crystal	symmetry	case	experiment	theory	remark	result
Co2PdFe4	I4mm	-	-	DFT (r2SCAN)	-	magnetic moment 2.19 μB per atom
FeCl4	I-42m	-	-	DFT (r2SCAN)	-	magnetic moment 0.80 μB per atom
Pt7Pb	Fm-3m	-	-	DFT-PBEsol	-	density of states within about 0.2 eV of the Fermi level 1.143 states/eV per atom; shear modulus (Hill average) 51.63 GPa; Young's modulus (Hill average) 144.6 GPa; elastic constant C11 295.0 GPa; elastic constant C12 213.9 GPa; elastic constant C44 60.69 GPa
CdAl4SbAs3Se	Pm	+0.75% biaxial strain in the (100) plane	-	mBEEF	-	theoretical smallest direct gap 1.416 eV
ilmenite CdSnO3	R-3	[1-100] axis strained uniaxially by -2.4%	-	r²SCAN+D3(BJ)-ATM	-	electron effective mass 0.21 electron masses
In2Al4As3P3	P3m1	(0001) in-plane biaxial strain of -0.75%	-	hybrid DFT (HSE06)	-	lattice constant a 4.007 Å; lattice constant c 19.89 Å; density 3.933 g/cm³; mean distance to the nearest neighbour 2.418 Å; shortest distance from As to its first shell of neighbours 2.438 Å; longest distance from As to its first shell of neighbours 2.631 Å
V2Mo2O7	C2/m	-	-	PET-OMat-S (machine-learned potential)	doubtful: it relaxed to a cell whose proportions differ from the given one's by over 8%	volume 13.7 Å³ per atom
IrCo2PdGa4	C2/m	R-3m order	-	DFT (r2SCAN)	-	density of states within about 0.4 eV of the Fermi level 0.307 states/eV per atom; spin polarisation near the Fermi level 5.07 %; largest spin moment on one atom 1.266 μB
Sb2CrO2S3	I4/mmm	non-spin-polarized	-	rev-vdW-DF2	doubtful: it includes the strain energy of another functional's geometry	energy relative to the ferromagnetic start 777.2 meV per Cr atom
Li3AsO4	P-43n	(001) in-plane biaxial strain of -1.5%	-	PBE0-1/3	-	theoretical smallest direct gap 7.689 eV; median energy of the optical transitions 14.12 eV
Bi5GeS4	I4/m	-	-	r²SCAN-L	doubtful: it includes the strain energy of another functional's geometry	formation energy -0.11 eV per atom
Ag2SnBiTe4	P2/m	-	-	DFT (r2SCAN)	-	lattice constant a 7.442 Å; lattice constant b 4.340 Å; lattice constant c 7.546 Å; density 7.628 g/cm³; mean distance to the nearest neighbour 3.024 Å
ZnS	P3m1	P = 6 GPa	ZnS (4-layer polytype, P63mc) at ambient pressure: volume = 19.81 Å³/atom (diffraction)	DFT (r2SCAN)	-	volume 18.3 Å³ per atom
LaPdSi2	Cmcm	(001) in-plane biaxial strain of +0.75%	-	CHGNet 0.3.0 (machine-learned potential)	-	energy relative to the unstrained cell 0.652 meV/atom; mean in-plane stress, positive in tension 0.701 GPa
C12H12S4	P21/c	P = 4 GPa	-	HSE06+D3(BJ)	doubtful: the cell isn't fully relaxed	electron effective mass 5.56 electron masses
C2Cl4N3P	Cmcm	-	-	HSE06+D3	-	volume 20.6 Å³ per atom